First-principles data

[r²SCAN] InSbSTe2, 2D slab, at the lattice parameters of BiSbSTe2 (remark: doubtful): VBM depth below vacuum = 5.86 eV
[LDA] VNCl [Cmmm], at 4 GPa: magnetic moment = 0.13 μ_B/atom
[GGA-PBEsol] monoclinic K2Na3Ag3Se4 [No. 8] (remark: doubtful): directionally averaged hole effective mass (harmonic mean) = 0.827 m_e
[GGA-PBE] monoclinic Co3Pd2Ni3 [No. 6]: volume = 12.2 A^3/atom
[GGA-PBEsol] cubic KNbO3, -2% (001) biaxial strain: volume = 12.3 A^3/atom [measured: unstrained KNbO3 (P4mm): volume 12.98 Å³/atom (diffraction)]
[r2SCAN+D4] cubic Li2AgBi [No. 216], under uniaxial strain of +1.5% in the [001] direction: DOS within ~0.2 eV of EF = 0.020 states/eV per atom
[GGA-PBEsol] CsCl-type CoAl, -1% (001) biaxial strain: volume = 11.2 A^3/atom
[SevenNet-0 (machine-learned potential)] trigonal W3ReFe8 [No. 156]: enthalpy of formation = -0.16 eV per atom
[GGA-PBE] rhombohedral Ge3Si5C5Sn3 [No. 160], +3% (0001) biaxial strain: ε⊥ (normal to the (0001) plane) = -0.988 %
[GGA-PBE] BiMn2VO7 [Cm], -1% biaxial strain in the (001) plane: longest Mn–neighbour distance in the first coordination sphere = 2.182 angstrom, ε⊥ (normal to the (001) plane) = 0.730 %
[MACE-MPA-0 (machine-learned potential)] MgZn3Se4 [Pm]: compression modulus = 53 GPa
[LDA] orthorhombic HfZr2TiSi4 [No. 25]: enthalpy of formation = -0.60 eV per atom
[HSE] C, 2D slab, uniaxially strained in-plane by -1%, normal to a shortest lattice vector: theoretical bandgap = 0.00 eV
[LDA] rock-salt NbC: DOS within ~0.2 eV of EF = 0.354 states/eV per atom, Fermi velocity averaged over the Fermi surface = 8.301 10⁵ m/s, VRH shear modulus G = 223.9 GPa, polycrystalline Young's modulus (Hill) = 549.5 GPa, elastic stiffness coefficient c11 = 753.4 GPa, elastic stiffness coefficient c12 = 126.9 GPa [measured: shear modulus 167 GPa (average shear modulus), Young's modulus 580 GPa, C11 620 GPa (rock salt, single crystal), C12 200 GPa (rock salt, single crystal)]
[r²SCAN] trigonal Ru6Ir [No. 164], +0.8% (10-10) biaxial strain: DOS within ~0.4 eV of EF = 0.832 states/eV per atom, strain energy Es = 3.503 meV/atom, average in-plane normal stress (+ tensile, − compressive) = 5.396 GPa
[GGA-PBEsol] CaF2-type PtGa2: elastic stiffness coefficient c44 = 38.01 GPa, VRH Poisson's ratio = 0.404, longitudinal wave speed cL in a polycrystal = 3.943 km/s, shear sound speed (polycrystalline) = 1.581 km/s, ΘD (elastic) = 205.7 K
[GGA-PBEsol] ordered Zr0.5Ti0.5Se2, 2D slab, +1% equibiaxial in-plane strain: average nearest-neighbor distance = 2.581 angstrom, out-of-plane distance between the outermost atoms = 3.171 angstrom, shortest Se–neighbor distance in the first coordination shell = 2.565 angstrom, longest Se–neighbour distance in the first coordination sphere = 2.662 angstrom
[GGA-PBE] hexagonal ZrVS4 [No. 187], +1% (0001) biaxial strain: DOS within ~0.2 eV of EF = 0.346 states/eV per atom, near-EF spin polarization = -50.77 %, maximum local spin moment = 0.819 Bohr magnetons
[GGA-PBEsol] tetragonal TlInBi2 [No. 123]: lattice parameter a = 4.018 angstrom, c lattice constant = 7.243 angstrom, mass density = 10.47 g/cm^3, average nearest-neighbor distance = 3.314 angstrom
[LDA] Cs2S3 [Cmc21]: theoretical bandgap = 1.23 eV
[TPSS] orthorhombic AlB5N6 [No. 38], P = 2 GPa: theoretical minimum vertical band gap = 3.214 eV
[PBE+D3] orthorhombic AgCuHgI4 [No. 16] (remark: doubtful): average electron effective mass = 0.30 m_e
[RPBE] tetragonal CuTlO2 [No. 123], P = 12 GPa: DOS within ~0.2 eV of EF = 0.320 states/eV per atom, Fermi velocity averaged over the Fermi surface = 5.518 10⁵ m/s
[GFN1-xTB (tight binding)] 2H-SiC [No. 186]: theoretical minimum vertical band gap = 4.221 eV [measured: SiC (cubic, F-43m): smallest direct gap 6.0 eV (300 K)]
[GGA-PBE] orthorhombic KScPb2O6 [No. 38]: volume = 16.0 A^3/atom
[GGA-PBE] tetragonal CuGeO2 [No. 129], P = 5 GPa: DOS within ~0.2 eV of EF = 0.345 states/eV per atom
[GGA-PBE] hexagonal Ta2Nb2CN3 [No. 187]: lattice parameter a = 3.099 angstrom, c lattice constant = 10.67 angstrom, mass density = 11.26 g/cm^3, average nearest-neighbor distance = 2.211 angstrom
[GGA-PBEsol] rhombohedral LaYAl2O6 [No. 155], under uniaxial strain of +2.4% in the [0001] direction: lattice parameter a = 5.298 angstrom, c lattice constant = 13.18 angstrom, mass density = 5.872 g/cm^3, average nearest-neighbor distance = 1.992 angstrom, shortest La–neighbor distance in the first coordination shell = 2.389 angstrom, longest La–neighbour distance in the first coordination sphere = 2.389 angstrom
[r²SCAN] orthorhombic ordered Ga0.5Al0.5 [No. 65] (remark: doubtful: it includes the strain energy of another functional's geometry): enthalpy of formation = 0.13 eV per atom
[LDA] hexagonal ordered In0.5Al0.5N [No. 187]: min. optical phonon freq. at Γ (imag. as negative) = -333.1 cm-1, direction-averaged optical dielectric constant = 6.195
[r²SCAN] tetragonal Sr2AlTaO6 [No. 123], +1% (001) biaxial strain: ε⊥ (normal to the (001) plane) = -0.685 %
[GGA-PBEsol] PbSc2ZrO6 [R32]: directionally averaged hole effective mass (harmonic mean) = 2.958 m_e